Calculated properties

As measured, undoped LaVO4 (monoclinic monazite, P21/c) has a band gap of 3.4 eV (powder, 300 K, diffuse reflectance). Calculations on a Sn_V center in tetragonal LaVO4 (I4_1/amd) (1 in 6) with r2SCAN+rVV10 yield a computed largest energy gap near the Fermi level of 3.232 eV and a computed energy of the lowest unoccupied state relative to the highest occupied state of 0.000 eV.
With DFT-LDA, we obtain for rhombohedral MgAl7 (R-3m) an atomic volume of 16.6 A^3/atom.
Calculations on a neutral V_S center in a sheet of TiSSe (36-atom cell, from the pure elements) with DFT (PBE) yield an E_f of 1.84 eV.
Measurements on Mn2RuSi (F-43m) find a = 5.826 Å. Calculations on inverse Heusler Mn2RuSi (F-43m) with DFT (PBE) (remark: doubtful) yield a lattice constant a of 5.787 angstrom, a ρ of 8.193 g/cm^3, a mean NN distance of 2.506 angstrom and a shortest nearest-neighbor distance of 2.506 angstrom.
With DFT (PBE), we obtain for a sheet of HfSeTe (P3m1) (5 layers) (remark: doubtful) a WF of 4.92 eV.
With HSE06 hybrid DFT, we obtain for the (111) surface of Sr2FeH6 (Fm-3m) (4.3 Å film) (remark: doubtful) a computed lowest direct bandgap of 2.574 eV.
With DFT (PBEsol), we obtain for a neutral Hf_Ti center (next to 2 N and 4 O) in orthorhombic Hf3Ti3N4O6 (Amm2) (48-atom cell, from the pure elements) (remark: doubtful: it includes the strain energy of another functional's geometry) an E_f of -1.39 eV.
Calculations on a 2D sheet of hexagonal NbS2 (P6_3/mmc) (1 layer) with DFT-LDA (remark: doubtful: it includes the strain energy of another functional's geometry) yield a heat of formation of -1.19 eV atom⁻¹.
With BLYP, we obtain for the (11-20) trigonal LuYO3 surface (P3m1) (3.6 Å film) (remark: doubtful: it includes the strain energy of another functional's geometry) a surface energy per unit area of 1.09 J/m².
As measured, GeSe2 (amorphous) has a density of 4.22 g/cm³. Calculations on orthorhombic GeSe2 (Fdd2) with DFT (PBE) yield a lattice constant a of 8.574 angstrom, a cell length b of 8.579 angstrom, a lattice constant c of 9.654 angstrom, a ρ of 4.313 g/cm^3, a mean NN distance of 2.402 angstrom and a mean separation ⟨d⟩ between germanium and its 4 closest neighbors of 2.402 angstrom.
With r2SCAN meta-GGA, we obtain for Pb substituting for Al (site 3 of 3) in GaAlAs2 (P3m1) (1 in 12) an energy of substitution of 2.30 eV.
Calculations on monoclinic In3Sb3SeTe8 (Cm) with MS2 yield a computed band-gap energy of 0.00 eV.
Calculations on ZrNb3C2N2 (P3m1) with DFT (PBEsol) yield a lattice constant a of 3.065 angstrom, a lattice constant c of 10.84 angstrom, a ρ of 7.945 g/cm^3, a mean NN distance of 2.210 angstrom and a shortest nearest-neighbor distance of 2.176 angstrom.
With HSEsol, we obtain for orthorhombic AsPV2O8 (Amm2) a maximum atom-resolved spin moment of 1.875 μB.
In the lab, PbS (Fm-3m) shows an electron affinity of 4.6 eV (300 K). Calculations on the (11-20) hexagonal PbS surface (P6_3mc) (8.2 Å film) with DFT (PBEsol) yield an EA of 3.62 eV.
Calculations on Ti2SiGe (Pmn21) with r2SCAN meta-GGA yield a heat of formation of -0.70 eV atom⁻¹.
With GFN1-xTB (tight binding), we obtain for InGa3Al2P6 (C2) a K0 of 71 GPa.
With DFT (PBEsol), we obtain for the (1 0 0) orthorhombic MnCoB2 surface (Pmn2_1) (7.5 Å film) a near-Fermi-level density of states (DOS, window half-width ≈ 0.2 eV) of 0.473 states/eV per atom, a spin polarisation near the Fermi level of -55.73 % and a maximum atom-resolved spin moment of 2.561 μB.
Calculations on the (1 0 0) D022 Ni3Nb surface (7.3 Å film) with DFT (PBEsol) yield a WF of 4.61 eV.
With DFT (PBEsol), we obtain for an As_C center (site 6 of 6) in trigonal TiSiC2 (P3m1) (1 in 18) (remark: doubtful) a net spin magnetic moment per cell of 0.999 μB.
Calculations on a neutral V_P center (next to 3 Al and 1 In) in orthorhombic InAl2P3 (Imm2) (30-atom cell, from the pure elements) with RPBE (remark: doubtful: it includes the strain energy of another functional's geometry) yield an E_f of 3.50 eV.
Calculations on the (1 0 0) orthorhombic ordered GaP0.5Sb0.5 surface (Pmn2_1) (6.2 Å film) with PBE+D3(BJ) yield a computed band-gap energy of 0.68 eV.
With PET-OMat-S (machine-learned potential), we obtain for the (1 1 0) tetragonal TiTaRuCo surface (P4mm) (8.7 Å film) a surface energy per unit area of 2.07 J/m².
With DFT (PBEsol), we obtain for the (0 1 0) monoclinic ordered Sb2Se1.5Te1.5 surface (C2/m) (4.1 Å film) a computed lowest direct bandgap of 1.079 eV.